Simulation summary

When TiRuSb in #216 (on the lattice of TiNiSb) is calculated with DFT-PBE, the density of states N(E) averaged over approximately EF ± 0.2 eV is 1.352 states/eV per atom and the mean carrier speed at the Fermi energy is 2.492 10⁵ m/s.

We ran AM05 on AuCuSn8 in C222 and found that its cell volume per atom is 24 A^3/atom.

We ran CHGNet 0.3.0 (machine-learned potential) on Au in #229 and found that its cell volume per atom is 18 A^3/atom. Experimentally, Au (Fm-3m) has a volume of 16.96 Å³/atom (diffraction).

When InAlP2 in R3m (-1% biaxial strain in the (0001) plane) is calculated with vdW-DF-cx, the reciprocal of the direction-averaged inverse hole effective mass is 0.298 m₀.

When WMoS2Se2 in P-6m2 is calculated with rev-vdW-DF2, the B0 is 57 GPa.

When a nanosheet of VSnS4 is calculated with DFT-PBE, the calculated band-gap energy is 0.0 eV.

When Re3MoO12 in #123 is calculated with PET-OMAD-S (machine-learned potential) (remark: without LO-TO splitting), the highest-frequency Γ mode without LO–TO splitting is 944 cm-1.

When trigonal GeSb4Te7 is calculated with DFT (LDA), the lowest zone-centre optic mode frequency (negative when imaginary) is 21.25 cm-1.

We ran rSCAN on orthorhombic PtSi in #62 and found that its density of states N(E) averaged over approximately EF ± 0.2 eV is 0.231 states/eV per atom.

We ran SevenNet-0 (machine-learned potential) on Pb2HfTiO6 in #38 and found that its B0 is 109 GPa.

When CaIrSi3 in I4mm is calculated with DFT-PBEsol, the ΔHf is -0.7 eV atom⁻¹.

We ran DFT (r2SCAN) on ordered GeSe0.8Te0.2 in #12 (at 2 GPa) (remark: doubtful) and found that its minimum first-shell coordination distance d_min of Ge is 2.711 Å and its longest center-to-vertex distance in the Ge coordination polyhedron is 2.902 Å.

When SrHfO3 in #99 is calculated with r2SCAN+rVV10 (remark: doubtful), the calculated minimum vertical band gap is 4.657 eV. As measured, SrHfO3 (Pnma) has a band gap of 6.1 eV (film, spectroscopic ellipsometry).

We ran PET-OMat-S (machine-learned potential) on LiCaAlSb2 in #47 and found that its cell volume per atom is 34 A^3/atom.

We ran DFT (LDA) on orthorhombic MgSiN2 (+2% biaxial strain in the (010) plane) and found that its average electron effective mass is 0.37 m₀.

We ran DFT-PBE on monoclinic HfO2 in #14 and found that its reciprocal of the direction-averaged inverse hole effective mass is 2.362 m₀.